When tetragonal Mg3BN3 [P4/mmm, #123] (P = 4 GPa) is calculated with DFT-HSE06, the calculated smallest direct gap is 1.549 eV.

We ran DFT-HSE06 on rock-salt ZnO [Fm-3m, #225] and found that its calculated smallest direct gap is 3.959 eV. In the lab, ZnO (P63mc) shows a band gap of 3.28 eV (powder, 300 K, photoluminescence).

When rock-salt CdSe ((110) plane strained biaxially by +1.2%) is calculated with DFT-r2SCAN, the calculated band gap is 0.00 eV. Experiment gives unstrained CdSe (phase not stated) a band gap of 1.74 eV (bulk, direct).

We ran MACE-MPA-0 (machine-learned potential) on trigonal SnCSi [P-3m1, #164] and found that its formation energy is 0.43 eV/atom.

When tetragonal Hf4NiCu [P4/mmm, #123] is calculated with DFT-HSE06, the elastic constant C33 is 176.2 GPa, the elastic constant C44 is 63.93 GPa, the Poisson's ratio (Hill average) is 0.290, the longitudinal speed of sound in a polycrystal is 4.082 km/s, the transverse speed of sound in a polycrystal is 2.221 km/s and the elastic Debye temperature is 279.1 K.

When tetragonal ZnAl2Se4 [P-42m, #111] (-0.75% [110] uniaxial strain) is calculated with DFT (LDA), the energy relative to the unstrained cell is 0.378 meV/atom and the uniaxial stress, positive in tension is -0.712 GPa.

When Mg3PCl3 [Pm] is calculated with DFT-r2SCAN, the lowest optical phonon at the zone centre (negative if imaginary) is 64.33 cm⁻¹, the mean electronic relative permittivity is 3.134 and the long-wavelength refractive index (mean over directions) is 1.770.

When wurtzite MgTe [P63mc] is calculated with DFT-r2SCAN, the lowest optical phonon at the zone centre (negative if imaginary) is 41.85 cm⁻¹, the mean lattice thermal conductivity at 300 K is 16.18 W/(m K), the lattice thermal conductivity across the c axis at 300 K is 15.19 W/(m K), the lattice thermal conductivity along the c axis at 300 K is 18.15 W/(m K) and the mean lattice thermal conductivity at 300 K with a single isotope of each element is 17.10 W/(m K).

We ran DFT-PBEsol on orthorhombic LaBr2I [Cmcm, #63] and found that its electron effective mass is 1.19 m_e.

We ran DFT-HSE06 on Cu4Fe2SiGeS8 [Pm] and found that its volume is 18.7 Å³/atom.

When orthorhombic Ti3Ru4Ta [Pmmm, #47] is calculated with MACE-MPA-0 (machine-learned potential), the lowest optical phonon at the zone centre (negative if imaginary) is 85.87 cm⁻¹.

We ran HSE03 on Nb2PdSi2 [Immm] (remark: without LO-TO splitting) and found that its highest zone-center phonon is 493 cm-1.

When cubic HfNbMo2 [Fm-3m, #225] is calculated with DFT-HSE06, the calculated band gap is 0.00 eV.

When tetragonal LiCo2GaSe4 [I-42m, #121] is calculated with DFT-r2SCAN (remark: doubtful), the hole mass (harmonic mean over directions) is 2.219 m_e.

We ran vdW-DF3-opt2 on tetragonal ordered Hf0.5Zr0.5O2 [P-4m2, #115] (P = 5 GPa) and found that its volume is 10.9 Å³/atom.

When monoclinic CsCl2 [C2/m, #12] is calculated with DFT-r2SCAN, the calculated band gap is 2.68 eV.